Compound & Space group & Method & Remark & Formation energy per atom [eV atom⁻¹] & experiment \\
\hline
Ni4AuCuSn2 & R-3m & revPBE & - & -0.07 & - \\
CrAlB$_3$ & #8 & GGA-PBE & doubtful: it includes the strain energy of another functional's geometry & -0.10 & - \\
Ga$_3$Al$_3$As$_5$Sb & #156 & GGA-PBE & doubtful: it includes the strain energy of another functional's geometry & -0.36 & - \\
WMo$_3$O$_{12}$ & #6 & rVV10 & - & -2.13 & - \\
V2Mo2Ge3Si5 & Amm2 & revTPSS & doubtful: it includes the strain energy of another functional's geometry & -0.49 & - \\
stannite Cu$_2$CdSiTe$_4$ & #121 & RPBE & doubtful: it includes the strain energy of another functional's geometry & -0.09 & - \\
LiAlPb$_2$O$_6$ & #123 & LDA & doubtful: it includes the strain energy of another functional's geometry & -0.94 & - \\
K$_3$TaNb$_2$O$_9$ & #8 & r²SCAN & doubtful: it includes the strain energy of another functional's geometry & -2.87 & - \\
KSbCuO$_3$ & #44 & LDA & doubtful: it includes the strain energy of another functional's geometry & -1.20 & - \\
Sr$_3$PbTi$_2$O$_9$ & #123 & GGA-PBE & - & -2.58 & - \\
CdCaH$_2$F$_2$ & #65 & vdW-DF-C09 & doubtful: it includes the strain energy of another functional's geometry & -1.75 & - \\
YSc$_2$InN$_4$ & #139 & r2SCAN+SOC & doubtful: it includes the strain energy of another functional's geometry & -1.49 & - \\
CdSnO2 & P4mm & PBE+D3(BJ) & - & -1.01 & - \\
TiSi$_3$O$_8$ & #160 & r²SCAN & doubtful: it includes the strain energy of another functional's geometry & -3.05 & - \\
AuCuCoSn & #156 & GGA-PBEsol & - & 0.16 & - \\
Re$_3$NbS$_5$Se$_3$ & #156 & r2SCAN+D3(BJ) & - & -0.52 & - \\
TlZnLaMoO$_6$ & #216 & GGA-PBE & - & -1.93 & - \\
TbFe5Sn & Pnma & GGA-PBE & - & -0.10 & - \\
ZrSn2N4 & Pm & r²SCAN & doubtful: it includes the strain energy of another functional's geometry & -0.39 & - \\
PbRuO$_3$ & #221 & GGA-PBEsol & - & -0.97 & - \\
AuAgO8I2 & R3m & MACE-MPA-0+D3(BJ) (machine-learned potential) & - & -0.13 & - \\
InGa2Al3N6 & P3m1 & LDA & doubtful: it includes the strain energy of another functional's geometry & -1.06 & - \\
Pt$_3$S$_4$Se$_2$ & #164 & rVV10 & - & -0.42 & - \\
ErTlSeTe & #160 & GGA-PBE & - & -1.14 & - \\
Pd$_2$Ni$_2$SiGe$_3$ & #6 & GGA-PBE & - & -0.39 & - \\
HfVN$_2$ & #123 & GGA-PBE & doubtful: it includes the strain energy of another functional's geometry & -1.29 & - \\
Li$_3$CrS$_4$ & #215 & PET-OMat-S (machine-learned potential) & - & -0.95 & - \\
NaPbI$_3$ & #221 & r²SCAN & - & -0.96 & - \\
BaPbHf$_2$O$_6$ & #38 & MACE-MPA-0 (machine-learned potential) & - & -3.13 & - \\
HfZrGe$_2$O$_8$ & #6 & GGA-PBE & - & -2.44 & - \\
PrMn$_2$ZnP$_3$ & #63 & GGA-PBE & - & -0.56 & - \\
TiMn$_2$ & #194 & GGA-PBE & doubtful: it includes the strain energy of another functional's geometry & -0.29 & formation enthalpy -86.75 kJ/mol (298 K, drop calorimetry) \\